With r²SCAN-L, we obtain for rock-salt NaCl (space group Fm-3m) an a-axis length of 5.570 angstrom. Experiment gives it a = 5.63 Å (X-ray diffraction). With rev-vdW-DF2, we obtain for tetragonal Ga3Co (space group P42/mnm) an E_f of -0.25 eV atom⁻¹. In the lab, Ga3Co (P42/mnm) shows a formation enthalpy of -117.6 kJ/mol (powder, 298 K, direct synthesis calorimetry). With PBE+U, we obtain for sursassite (Mn2Al3Si3O14H3) an a-axis length of 8.774 angstrom, a cell parameter along the b axis of 5.828 angstrom, a lattice constant c of 9.799 angstrom and an interaxial angle β of 109.44 °. With B3LYP, we obtain for inverse Heusler CoFe2Si (space group F-43m) an a-axis length of 5.757 angstrom. Measurements on CoFe2Si (F-43m) find a = 5.64 Å (polycrystal, 295 K, powder X-ray diffraction). With vdW-DF3-opt2, we obtain for Ruddlesden-Popper TiSr2O4 (space group I4/mmm) a calculated energy band gap of 2.01 eV. In the lab, it shows a band gap of 3.46 eV (K2MgF4-type layered perovskite, powder, diffuse reflectance spectroscopy). With LDA, we obtain for hexagonal WB4 (space group P63/mmc) an E_f of -0.27 eV atom⁻¹. Calculations on tetragonal Ta2MgO6 (space group P42/mnm) with r²SCAN+D4 yield a static k value of 30.7. As measured, it has a static permittivity of 30.3 (ceramic, at microwave frequencies). With HSE06+D3, we obtain for cubic Mg2Si (remark: without LO-TO splitting) an ω_max(Γ) of 308 cm^-1. In experiments on Mg2Si (Fm-3m), the highest zone-centre phonon is 267 cm⁻¹ (at 300 K).